We ran PET-OMat-S (machine-learned potential) on PbSn4Te5 (I4/m) and found that its frequency of the lowest Γ-point optical mode (negative values denote imaginary frequencies) is -33.54 cm-1.

When TaWMo₂Si₂Ge₆ (Imm2, no. 44) is calculated with r2SCAN meta-GGA, the density is 9.732 g/cm3, the average nearest-neighbor distance is 2.668 angstrom, the unit-cell edge length a is 4.679 angstrom, the b is 9.355 angstrom, the lattice parameter c is 8.176 angstrom and the mean distance d_avg of the 10 nearest atoms from the Ta site is 2.710 angstrom.

We ran SevenNet-l3i5 (machine-learned potential) on strontium metatantalate (C2/m, no. 12) and found that its V/N is 15.1 Å^3/atom. In experiments on SrTa2O6 (Pnma), the volume is 13.12 Å³/atom (diffraction).

When Zn6SSe2Te3 (Aem2) is calculated with HSE06 hybrid DFT, the V/N is 25.4 Å^3/atom.

When Ag₂NiAu₉ (C2/m, no. 12) is calculated with HISS, the near-Fermi-level density of states (DOS, window half-width ≈ 0.4 eV) is 0.268 states/eV per atom.

We ran DFT (PBEsol) on Ba₂WTiO₆ (Fm3̄m, no. 225) (lattice fixed to that of Sr₂WTiO₆) and found that its near-Fermi-level density of states (DOS, window half-width ≈ 0.2 eV) is 0.266 states/eV per atom.

When In₃Ga₅P₅As₃ (Pmm2, no. 25) is calculated with MVS, the hole effective mass (harmonic mean over directions) is 0.295 m_0 and the median of the optical transition energies is 5.057 eV.

We ran TASK on NaLiZnSe₂ (P3m1, no. 156) and found that its hole effective mass (harmonic mean over directions) is 0.761 m_0.

When MoPt3Te8 (C2/m) is calculated with r²SCAN+rVV10, the density is 9.202 g/cm3, the average nearest-neighbor distance is 2.700 angstrom, the unit-cell edge length a is 23.23 angstrom, the b is 3.931 angstrom, the lattice parameter c is 7.024 angstrom and the angle between the a and c axes of the conventional cell is 106.7 degrees.

When CoTiAl₆ (P6̄m2, no. 187) is calculated with MACE-MPA-0 (machine-learned potential) (remark: without LO-TO splitting), the highest-frequency Γ mode without LO–TO splitting is 430 cm-1.

We ran PET-OMat-S (machine-learned potential) on Au6Cu2Zn (Fmmm) and found that its shear modulus (VRH average) is 20.42 GPa, its isotropic Young's modulus in the Voigt–Reuss–Hill (VRH) scheme is 58.17 GPa, its Poisson's ratio (Voigt–Reuss–Hill average) is 0.424, its polycrystalline P-wave velocity is 3.149 km/s, its vt (polycrystal) is 1.142 km/s and its θD from elastic constants is 152.6 K.

When lithium triniobate (P2₁/c, no. 14) is calculated with DFT (PBEsol) (remark: doubtful: two programs disagree under PBEsol), the me* is 2.16 m_0.

When ScWO4 (Cmmm) is calculated with HSE06 hybrid DFT, the near-Fermi-level density of states (DOS, window half-width ≈ 0.2 eV) is 0.082 states/eV per atom, the shear modulus (VRH average) is 99.82 GPa, the isotropic Young's modulus in the Voigt–Reuss–Hill (VRH) scheme is 261.2 GPa, the Poisson's ratio (Voigt–Reuss–Hill average) is 0.308, the polycrystalline P-wave velocity is 7.150 km/s and the vt (polycrystal) is 3.763 km/s.

We ran HSE06+D3(BJ) on C₇H₆ClNO₄S (P1̄, no. 2) (uniaxially strained by -1% along [001]) (remark: doubtful: the cell may not be fully relaxed) and found that its calculated lowest direct bandgap is 3.657 eV.

We ran AM05 on Fe₃PdPtNi₇ (Pmmm, no. 47) (remark: doubtful: it includes the strain energy of another functional's geometry) and found that its E_form is -0.06 eV/atom.

When Ta₄Pt₃ (P6/mmm, no. 191) is calculated with HSE06 hybrid DFT (remark: doubtful: it includes the strain energy of another functional's geometry), the E_form is -0.60 eV/atom.

When TiNb2AlC2 (P63/mmc) (on the lattice of HfNb2AlC2) is calculated with SOGGA, the near-Fermi-level density of states (DOS, window half-width ≈ 0.4 eV) is 0.334 states/eV per atom.

We ran DFT (PBEsol) on Zr5Ni4Al (P4/m) (-0.8% uniaxial strain along [110]) and found that its calculated band gap is 0.00 eV.

When Ru₂B₃ (P6₃/mmc, no. 194) (15 GPa) is calculated with r2SCAN meta-GGA, the V/N is 9.0 Å^3/atom. Measurements on Ru2B3 (P63/mmc) at ambient pressure find a volume of 9.36 Å³/atom (diffraction).

We ran DFT (PBEsol) on VW₃ (Immm, no. 71) and found that its near-Fermi-level density of states (DOS, window half-width ≈ 0.2 eV) is 0.396 states/eV per atom and its average Fermi velocity is 7.233 10⁵ m/s.

When CdHg₂S₂Se (R3m, no. 160) (ε_biax = -1.5% in the (0001) plane) is calculated with HSE06 hybrid DFT, the calculated lowest direct bandgap is 0.636 eV, the energy difference ΔE with respect to the unstrained lattice is 3.627 meV atom⁻¹ and the average in-plane normal stress (+ tensile, − compressive) is -1.474 GPa.

We ran r2SCAN meta-GGA on InGaSe₃ (P6₃/mmc, no. 194) (lattice fixed to that of InGaS₃) and found that its near-Fermi-level density of states (DOS, window half-width ≈ 0.2 eV) is 0.038 states/eV per atom.

When SnSiAs₂ (I4̄2d, no. 122) is calculated with DFT (PBEsol), the V/N is 23.2 Å^3/atom.

When C10H10O4Te2 (P-1) (at 1.5 GPa) is calculated with MACE-MPA-0+D3(BJ) (machine-learned potential), the V/N is 10.9 Å^3/atom.